antifluorite Na2O; DFT (r2SCAN); formation energy -1.38 eV/atom [experiment: formation enthalpy = -415.9 kJ/mol (298 K)]
NdOCl in P4/nmm, no. 129; r²SCAN+rVV10; formation energy -3.47 eV/atom [experiment: formation enthalpy = -1000 kJ/mol, or -3.456 eV/atom (powder, average of published experimental values)]
ordered Cs0.5Na0.5Si in I4_1/acd, no. 142; r²SCAN+rVV10; formation energy -0.07 eV/atom
MoCrAl3Si in P2/c, no. 13; DFT (r2SCAN); formation energy -0.23 eV/atom
EuICl in Pmmn, no. 59; r²SCAN+rVV10; formation energy -2.22 eV/atom
Ca2VWO6 in P21/c; r²SCAN+U; formation energy -2.85 eV/atom
Ag3VSe4 in P-43m, no. 215; r²SCAN+rVV10; formation energy -0.33 eV/atom
Al19VTe10S20 in P1; r²SCAN+rVV10; formation energy -1.00 eV/atom
Hg2CdS3 in Cc, no. 9; r²SCAN+rVV10; formation energy -0.39 eV/atom
ordered GaSb0.2As0.8 in I-4, no. 82; DFT (r2SCAN); formation energy -0.40 eV/atom
NbGaGe in Fdd2, no. 43; r²SCAN+rVV10; formation energy -0.37 eV/atom
Al in P-3m1, no. 164; DFT (r2SCAN); formation energy 0.05 eV/atom